Calculated properties

compound & space group & system & functional & result & measured \\
\hline
chalcopyrite copper gallium sulfide(1 1 0) surface & - & 3.8-Å-thick slab & PBE & electron affinity χ 3.62 eV & - \\
PtCu3 & Pm-3m & - & PBE & atomic volume 13.0 A^3/atom & - \\
dinickel germanide (Ni2Ge) & P63/mmc & - & LDA & density of states N(E) averaged over approximately EF ± 0.4 eV 0.575 states/eV per atom & - \\
CaPd2As2 & I4/mmm & - & PBE & atomic volume 19.5 A^3/atom & - \\
manganese thiogallate (MnGa2S4) & I-4 & substitutional zinc on the gallium site (Zn_Ga) (site 2 of 2), dopant: Zn, 25% & mBJ & calculated max. energy gap near EF 1.532 eV; calculated energy separation between the highest filled and lowest empty states 0.000 eV & undoped MnGa2S4 (I-4): band gap = 3.47 eV (single crystal, in the basal plane, spectroscopic ellipsometry) \\
ordered TaW0.5Mo0.5Al6 & Pmmm & - & MACE-MPA-0 (machine-learned potential) & heat of formation -0.30 eV atom⁻¹ & - \\
ZrTa2Ga9 & C2/m & (100) surface, 20.7 Å film & PBEsol & γ_surf 1.43 J/m^2 & - \\
HT-clinoenstatite magnesium metasilicate & - & substitutional nitrogen on the oxygen site (N_O) (3-fold site), dopant: N, 4.17% & PBEsol & total spin moment ms of the cell 1 μ_B & - \\
pseudobrookite magnesium dititanate(0 1 0) surface & - & 9.8-Å-thick slab & PBEsol & electron affinity χ 5.15 eV & - \\
InAl2GaO6 & R3 & - & SevenNet-l3i5 (machine-learned potential) & atomic volume 10.0 A^3/atom & - \\
CdZnGeO4 & Pmma & - & PBE & VRH shear modulus G 54.76 GPa; aggregate Young's modulus Y (VRH) 145.4 GPa; Hill-averaged Poisson ratio 0.328; vL (polycrystal) 5.907 km/s; polycrystalline shear wave velocity 2.989 km/s; ΘD (elastic) 433.7 K & - \\
ordered Cd0.4Zn0.6S0.6Se0.4 & R3m & - & LDA & unit-cell parameter a 3.929 Å; length of lattice vector c 48.95 Å; mass density 5.139 g/cm³; mean nearest-neighbor separation 2.365 Å; min. internuclear distance 2.287 Å & - \\
cubic perovskite SrFeO3 & Pm-3m & - & HSE06 & calculated bandgap energy 0.00 eV & SrFeO3 (Pm-3m): band gap = 0.0 eV (film, ellipsometry) \\
ordered In0.5Al0.5P & P3m1 & - & PBE & unit-cell parameter a 4.042 Å; length of lattice vector c 6.656 Å & - \\
TaNbO5 & Pmc21 & - & r2SCAN & calculated bandgap energy 2.25 eV & - \\
C14 TaFe2 & - & substitutional niobium on the tantalum site (Nb_Ta), 1 out of 12 & PBE & unit-cell parameter a 4.787 Å; length of lattice vector c 7.848 Å; ⟨dNN⟩ (dopant site, 16-fold coordination) 2.842 Å; relative change in volume per atom 0.070 % & - \\